First-principles data

K2Te in Fm-3m | DFT-HSE06 | calculated E_gap 2.94 eV
RbIO3 in R3m | DFT-r2SCAN | calculated E_gap 3.24 eV [measured: band gap = 4.0 eV (powder)]
Na2BiCuBr6 in R3 | DFT-HSE06 | calculated E_gap 3.51 eV
CsSH in I4/m | r2SCAN+rVV10 | calculated E_gap 3.81 eV
Pd2AsI2 in R3m | DFT-PBE | calculated E_gap 0.00 eV
K2CuBAs2 in C2/m | r2SCAN+rVV10 | calculated E_gap 0.89 eV
NbO2Br in Ama2 | DFT-HSE06 | calculated E_gap 2.65 eV
LiY2AgS4 in P2/m | DFT-HSE06 | calculated E_gap 2.68 eV
double perovskite Ba2YSbO6 in Fm-3m | evGW0 | calculated E_gap 6.45 eV
CsHgBr3 in P3121 | DFT-HSE06 | calculated E_gap 2.07 eV [measured: CsHgBr3 (trigonal noncentrosymmetric, P32): band gap = 3.0 eV (powder, UV-vis diffuse reflectance)]
Zn3Te in Pm-3m | r2SCAN+rVV10 | calculated E_gap 0.00 eV
NaSnN in P63mc | DFT-HSE06 | calculated E_gap 1.77 eV